{"formula": "r-boron nitride", "sg": "R3m", "case": "isolated sheet, 1 layer", "xc": "DFT (PBEsol)", "theoretical E_gap [eV]": 4.63, "measured": "BN (R3m): optical gap 6.15 eV (film, 1 layer, 4 K, deep-UV reflectance contrast)"}
{"formula": "(010)-oriented beta-NaFeO2-type lithium indium diselenide surface", "case": "12.8 Å film", "xc": "r²SCAN+rVV10", "theoretical E_gap [eV]": 2.15, "measured": "bulk LiInSe2 (orthorhombic, Pna21): band gap 2.86 eV (direct)"}
{"formula": "Mg2TiGeO6", "sg": "R3", "xc": "HSE06 hybrid DFT", "theoretical E_gap [eV]": 4.83}
{"formula": "ε-gallium telluride", "case": "isolated sheet, 3 layers", "xc": "HSE06 hybrid DFT", "theoretical E_gap [eV]": 1.18, "measured": "GaTe (C2/m): band gap 1.67 eV (nanostructure, 4 layers, room-temperature photoluminescence peak)"}
{"formula": "(10-10)-oriented wurtzite indium phosphide surface", "case": "10.7 Å film", "xc": "HSE06@PBE", "theoretical E_gap [eV]": 1.78, "measured": "InP (P63mc): band gap 1.42 eV (nanostructure, 300 K, photoluminescence)"}
{"formula": "WMoTe3S", "sg": "P3m1", "xc": "optB88-vdW", "theoretical E_gap [eV]": 0.22}
{"formula": "vanadium dioxide(R)", "case": "(001) facet, 5.6 Å film", "xc": "PBE+U", "theoretical E_gap [eV]": 1.15, "measured": "bulk VO2 (phase not stated): band gap 0.6 eV (approximate value)"}
{"formula": "(100)-oriented TiSnAs2Te2 surface", "sg": "Imm2", "case": "7.3 Å film", "xc": "DFT (PBE)", "theoretical E_gap [eV]": 0.00}
{"formula": "Si6Ge2CSn3", "sg": "Cm", "xc": "HSE06 hybrid DFT", "theoretical E_gap [eV]": 0.00}
{"formula": "Ga2Te2S", "sg": "Cc", "xc": "DFT-LDA", "theoretical E_gap [eV]": 0.62}
{"formula": "AuNi3Sn4", "sg": "P2/m", "xc": "DFT (PBE)", "theoretical E_gap [eV]": 0.00}
{"formula": "(110)-oriented BaHg surface", "sg": "Pm-3m", "case": "17.3 Å film", "xc": "DFT (PBEsol)", "theoretical E_gap [eV]": 0.00, "measured": "bulk BaHg (CsCl type, Pm-3m): band gap 0 eV (a metal, no gap)"}
{"formula": "HfGeSi4N8", "sg": "Pm", "xc": "HSE06@PBE", "theoretical E_gap [eV]": 4.13}
{"formula": "La3Rh3Sn2Sb", "sg": "Amm2", "xc": "DFT (PBEsol)", "theoretical E_gap [eV]": 0.00}
{"formula": "mohite (dicopper tin trisulfide)", "xc": "DFT-LDA", "theoretical E_gap [eV]": 0.00}
{"formula": "Hf4PtS8Se2", "sg": "Cm", "case": "isolated sheet, 2 layers", "xc": "PBE+D3(BJ)", "theoretical E_gap [eV]": 0.72}
{"formula": "Hf2SnS6", "sg": "C2/m", "xc": "HSE06@PBE", "theoretical E_gap [eV]": 1.56}
{"formula": "lutetium monosulfide", "case": "(001) surface slab, about 11 Å thick", "xc": "DFT (PBEsol)", "theoretical E_gap [eV]": 0.00}
{"formula": "(11-20)-oriented Ga3AsSb2 surface", "sg": "P3m1", "case": "6.3 Å film", "xc": "DFT (PBEsol)", "theoretical E_gap [eV]": 0.00}
{"formula": "(001)-oriented AgAl5 surface", "sg": "P2/m", "case": "13.9 Å film", "xc": "DFT-LDA", "theoretical E_gap [eV]": 0.00}
{"formula": "(110)-oriented tantalum tetratelluride surface", "sg": "P4/mcc", "case": "9.2 Å film", "xc": "HSEsol", "theoretical E_gap [eV]": 0.00, "measured": "bulk TaTe4 (P4/mcc): band gap 0 eV (metallic, no gap)"}
{"formula": "(11-20)-oriented wurtzite gallium antimonide surface", "sg": "P63mc", "case": "6.5 Å film", "xc": "HSE06@PBE", "theoretical E_gap [eV]": 0.96, "measured": "GaSb (P63mc): band gap 0.84 eV (nanostructure, monochromated valence EELS onset)"}
{"formula": "LaScAl2O6", "sg": "Imm2", "xc": "HSE06 hybrid DFT", "theoretical E_gap [eV]": 5.52}
{"formula": "(11-20)-oriented WTiC2 surface", "sg": "R-3m", "case": "6.1 Å film", "xc": "DFT (PBEsol)", "theoretical E_gap [eV]": 0.00}
{"formula": "(010)-oriented GeSiO4 surface", "sg": "P21/c", "case": "6.6 Å film", "xc": "PBE0+D3(BJ)", "theoretical E_gap [eV]": 5.41}
{"formula": "Hf3Zr3N8", "sg": "R-3m", "xc": "TPSS", "theoretical E_gap [eV]": 0.77}
{"formula": "BaH2", "sg": "Pnma", "case": "(001) surface, 15.5 Å film", "xc": "HSEsol", "theoretical E_gap [eV]": 3.44}
{"formula": "HZO", "sg": "I41/a", "xc": "GW (G0W0 from PBEsol)", "theoretical E_gap [eV]": 5.98}
{"formula": "(110)-oriented W2Cr5 surface", "sg": "C2/m", "case": "12.0 Å film", "xc": "r2SCAN meta-GGA", "remark": "doubtful", "theoretical E_gap [eV]": 0.00}
{"formula": "Sr2MgB2O6", "sg": "C2/m", "case": "(100) surface, 8.0 Å film", "xc": "DFT (PBEsol)", "theoretical E_gap [eV]": 3.31, "measured": "bulk Sr2MgB2O6 (C2/m): optical gap 7.21 eV (single crystal, UV cut-off edge in transmission)"}
{"formula": "MgZn2O3", "sg": "Cmc21", "xc": "DFT (PBE)", "theoretical E_gap [eV]": 1.52, "measured": "MgZn2O3 (alloy, P63mc): band gap 3.99 eV (film, optical transmission)"}
{"formula": "scandium aluminate", "sg": "R3c", "xc": "DFT (PBEsol)", "theoretical E_gap [eV]": 4.76}